Computed values

Calculations on SnO2 [Fd-3m] with hybrid DFT (HSE06) yield a calculated band-gap energy of 3.6 eV. Experiment gives SnO2 (P42/mnm) an optical gap of 3.63 eV (powder, diffuse reflectance).
With DFT (r2SCAN), we obtain for trigonal CdSSn [No. 156] a calculated band-gap energy of 0.0 eV.
With HSE06@PBE, we obtain for orthorhombic Li2O3Si [No. 36] a calculated band-gap energy of 7.1 eV.
With BEEF-vdW, we obtain for ZnV2Se4 [C2/m] (+0.5% biaxial strain in the (001) plane) a calculated band-gap energy of 0.0 eV.
With HSE06+D3(BJ), we obtain for Pt5Se6Te4 [P-3m1] (+1.5% uniaxial strain along [1-100], other dimensions held) a calculated band-gap energy of 0.0 eV.
With r2SCAN+rVV10, we obtain for Al3B3N4As2 [P3m1] (-1.5% biaxial strain in the (0001) plane) a calculated band-gap energy of 0.0 eV.
Calculations on monoclinic Al2In3PSb4 [No. 5] (+1.5% biaxial strain parallel to (001)) with r2SCAN50 yield a calculated band-gap energy of 2.9 eV.
With BEEF-vdW, we obtain for rhombohedral AsB2Sb [No. 160] a calculated band-gap energy of 0.8 eV.
With HSE06+D3, we obtain for triclinic C4H5N3Se [No. 2] a calculated band-gap energy of 4.7 eV.
With DFT (r2SCAN), we obtain for tetragonal H5InNa2 [No. 123] a calculated band-gap energy of 1.0 eV.
With hybrid DFT (HSE06), we obtain for monoclinic O4WZn [No. 13] (at p = 10 GPa) a calculated band-gap energy of 4.4 eV.
With mTASK, we obtain for BiOF [R-3m] a calculated band-gap energy of 4.8 eV. Experiment gives BiOF (P4/nmm) a band gap of 3.4 eV.